compound & symmetry & case & method & remark & result & observed \\
\hline
Cs$_2$AgAuTe$_2$ & P-6m2 & +1% uniaxial strain along [0001] & DFT-PBEsol & without LO-TO splitting & ω$_{max}$(Γ) 146 cm-1 & - \\
InGa$_3$Sb$_4$Se$_4$ & Cm & - & DFT (LDA) & - & formation energy -0.31 eV per atom & - \\
Pd$_3$In & Pm-3m & - & DFT-PBEsol & without LO-TO splitting & ω$_{max}$(Γ) 205 cm-1 & - \\
BaCaSi$_4$ & P-3m1 & - & DFT-r2SCAN & - & bulk resistivity at room temperature 28.4 μΩ cm & - \\
NaH$_3$N$_3$C$_3$O$_3$Cl & R3m & - & DFT-PBEsol & without LO-TO splitting & ω$_{max}$(Γ) 3120 cm-1 & - \\
Ge2Si & I41/amd & +2% biaxial strain in the (110) plane & GFN1-xTB (tight binding) & - & average volume per atom 24.0 Å3/atom & - \\
Sc$_5$YO$_9$ & P31m & - & OFR2 & - & calculated smallest direct gap 3.670 eV & - \\
Heusler MgNi$_2$Sb & - & - & DFT-PBEsol & without LO-TO splitting & ω$_{max}$(Γ) 284 cm-1 & - \\
Ti$_4$CuInN$_2$ & P-6m2 & - & DFT-r2SCAN & - & bulk resistivity at room temperature 61.4 μΩ cm & - \\
R-Nb$_2$O$_5$ & C2/m & +1% uniaxial strain along [010] & DFT (LDA) & - & E$_{strain}$ 0.939 meV/atom; longitudinal stress in uniaxial tension (+) or compression (−) 2.302 GPa & - \\
β′-MoO$_3$ & - & +4.5% shear strain between [010] and [001] & DFT-PBEsol & - & static dielectric constant κ 181.5 & unstrained MoO3 (phase not stated): static permittivity 12 (77 K, at 10 kHz) \\
Y$_2$LuAlO$_6$ & R-3 & +1% biaxial strain in the (10-10) plane & DFT-PBEsol & without LO-TO splitting & ω$_{max}$(Γ) 666 cm-1 & - \\
Ti$_3$S$_3$SeTe$_2$ & P31m & - & vdW-DF3-opt1 & - & average volume per atom 21.8 Å3/atom & - \\
CdI2-type PdTe$_2$ & - & -2.25% uniaxial strain along [0001] & PBEsol+DMFT & - & maximum dynamically screened moment of a d shell in the paramagnetic state 0.030 Bohr magnetons; maximum equal-time d-shell moment 0.811 Bohr magnetons; quasiparticle mass enhancement 1.019 & - \\
ScZrIn & I4mm & - & MACE-MPA-0 (machine-learned potential) & doubtful: it relaxed to a cell whose proportions differ from the given one's by over 8%; without LO-TO splitting & ω$_{max}$(Γ) 180 cm-1 & - \\
Y$_2$Ni$_2$Te & P-6m2 & - & DFT (LDA) & - & average volume per atom 20.8 Å3/atom & - \\
Rb$_2$SeCl$_4$IBr & I4mm & +2.4% biaxial strain in the (110) plane, other dimensions held & DFT-PBEsol & without LO-TO splitting & ω$_{max}$(Γ) 262 cm-1 & - \\
V3C2N & Immm & +1.5% biaxial strain in the (001) plane, other dimensions held & DFT-r2SCAN & - & calculated electronic band gap 0.00 eV & - \\
YZrAl$_6$ & P-6m2 & - & DFT-PBEsol & - & average volume per atom 18.0 Å3/atom & - \\
TaNbAsBi & Pc & - & DFT-r2SCAN & - & density ρ 11.43 g/cc; average distance from each atom to its closest neighbor 2.679 Å; unit-cell parameter a 5.159 Å; unit-cell edge length b 5.164 Å; c-axis length 6.606 Å; β (conventional cell) 112.9 deg & - \\
MgHgSn$_2$P$_4$ & I-4 & +1.6% uniaxial strain along [001], other dimensions held & WC & - & calculated smallest direct gap 0.422 eV & - \\
InAl$_3$B$_2$P$_6$ & P3m1 & - & r2SCAN+D4 & - & average volume per atom 18.1 Å3/atom & - \\
MgZnO$_2$ & R3m & at 10 GPa & DFT-PBEsol & doubtful: two programs disagree under PBEsol & mean κ$_{lat}$ of the monoisotopic crystal at T = 300 K 45.66 W/(m·K) & - \\
KTaO3 & Pm-3m & +1% uniaxial strain along [111] & DD-r2SCANH & - & calculated smallest direct gap 4.805 eV & unstrained KTaO3 (Pm-3m): smallest direct gap 4.15 eV (295 K, spectroscopic ellipsometry) \\
TiVN & P4/nmm & - & optB86b-vdW & - & calculated electronic band gap 0.00 eV & - \\
AgZn$_2$AlSe$_2$S$_2$ & Fmm2 & - & r2SCAN+D3(BJ) & - & average volume per atom 21.6 Å3/atom & - \\
Zn$_4$S$_2$SeTe & I-4 & - & DFT-PBEsol & without LO-TO splitting & ω$_{max}$(Γ) 306 cm-1 & - \\
MoRu$_3$ & P6$_3$/mmc & - & HISS & - & calculated electronic band gap 0.00 eV & - \\
NiRu$_2$ & P-3m1 & on the lattice of NiCu2 & DFT-r2SCAN & - & density of states N(E) averaged over approximately E$_F$ ± 0.2 eV 1.198 states/eV per atom; mean Fermi velocity ⟨v$_F$⟩ 4.150 10⁵ m/s; Drude plasma energy ħω_p averaged over directions 8.682 eV; free-carrier plasma energy in the ab plane 9.267 eV; unscreened plasma frequency along c 7.375 eV; direction-averaged ρλ 3.854 10⁻¹⁶ Ω m² & - \\
CrHfAs$_2$ & P-3m1 & - & PET-OMat-S (machine-learned potential) & - & G$_H$ 66.49 GPa; E$_{VRH}$ 164.2 GPa; C11 159.7 GPa; C12 58.35 GPa; C13 80.91 GPa; C33 173.2 GPa & - \\
ScGaAlN3 & P63mc & - & DFT-PBEsol & without LO-TO splitting & ω$_{max}$(Γ) 764 cm-1 & - \\
MgCo$_5$ & P-62m & - & DFT-r2SCAN & doubtful: it relaxed to a cell whose proportions differ from the given one's by over 8% & density of states N(E) averaged over approximately E$_F$ ± 0.2 eV 0.849 states/eV per atom; spin polarisation near the Fermi level -70.29 %; maximum spin magnetic moment on a single atom 1.975 Bohr magnetons & - \\